With PET-MAD-S 1.6+D3(BJ) (machine-learned potential), we obtain for monoclinic Li2ScBiS4 (C2/m, #12) a bulk modulus of 51 GPa.
Calculations on tetragonal CuBiOTe (P4/nmm, #129) (biaxial ε∥ = +1%, (001) plane) with PET-OMat-S (machine-learned potential) yield a volume of 20.2 Å³ per atom.
Calculations on NaLaZr2O6 (Pmma) (Pmma order with 33% unlike pairs) with r²SCAN yield a density of 5.426 g/cm³, a mean distance to the nearest neighbour of 2.138 Å, a lattice constant a of 5.767 Å, a lattice constant b of 8.154 Å and a lattice constant c of 5.731 Å.
With PBE, we obtain for tetragonal Sr2BiNbS6 (P4/mmm, #123) a density of 4.269 g/cm³, a mean distance to the nearest neighbour of 2.694 Å, a lattice constant a of 5.082 Å, a lattice constant c of 10.09 Å and a mean distance from the S site to its first shell of neighbours of 2.505 Å.
Calculations on D022 TaAl3 with PBE yield a volume of 16.0 Å³ per atom. Experimentally, it has a volume of 15.75 Å³/atom (293 K, diffraction).
With PBEsol, we obtain for monoclinic InAl3B2N6 (Cm, #8) a calculated band gap of 1.03 eV.
With PBEsol, we obtain for orthorhombic TiNiSi (Pnma) (-1% biaxial strain in the (010) plane) a density of states within about 0.4 eV of the Fermi level of 0.539 states/eV per atom, an energy relative to the unstrained cell of 2.664 meV/atom and a mean in-plane stress, positive in tension of -3.198 GPa.
With PBE, we obtain for fluorite-type CoSi2 (Fm-3m, #225) (applied [001]–[110] shear of +3%) a mean distance to the nearest neighbour of 2.307 Å, a shortest distance from Co to its first shell of neighbours of 2.307 Å and a longest distance from Co to its first shell of neighbours of 2.333 Å.
Calculations on In2O (Pn-3m) with PET-MAD-S 1.6 (machine-learned potential) yield a volume of 20.6 Å³ per atom.
With LDA, we obtain for TiO2(B) (C2/m, #12) (+1.2% [010] uniaxial strain) a calculated band gap of 2.72 eV. In experiments on TiO2 (TiO2 (B), C2/m), the band gap is 3.0 eV (n-type).
Calculations on tetragonal RbCuScN2 (P-4m2, #115) (+3% [100] uniaxial strain) with PBE yield a net magnetic moment of 0.10 μB per atom.
Calculations on rhombohedral Pt2Si3C3Sn2 (R3m, #160) with LDA (remark: doubtful: it includes the strain energy of another functional's geometry) yield a formation energy of 0.14 eV per atom.
Calculations on triclinic HfTi5N6 (P-1, #2) (biaxial ε∥ = -2.4%, (100) plane) with r²SCAN yield a lattice constant a of 2.963 Å, a lattice constant b of 5.923 Å, a lattice constant c of 6.846 Å, a density of 7.286 g/cm³, a mean distance to the nearest neighbour of 2.078 Å and a shortest distance from Hf to its first shell of neighbours of 2.134 Å.
With PBEsol, we obtain for PdNiSi (P-62m) a volume of 12.3 Å³ per atom.
With PBEsol, we obtain for orthorhombic NbV3O8 (Cmmm, #65) (remark: doubtful: it includes the strain energy of another functional's geometry) a formation energy of -2.59 eV per atom.
Calculations on SnSi4Ge5 (Cm) (+3% uniaxial strain along [001]) with LDA yield an energy relative to the unstrained cell of 9.432 meV/atom and a uniaxial stress, positive in tension of 4.592 GPa.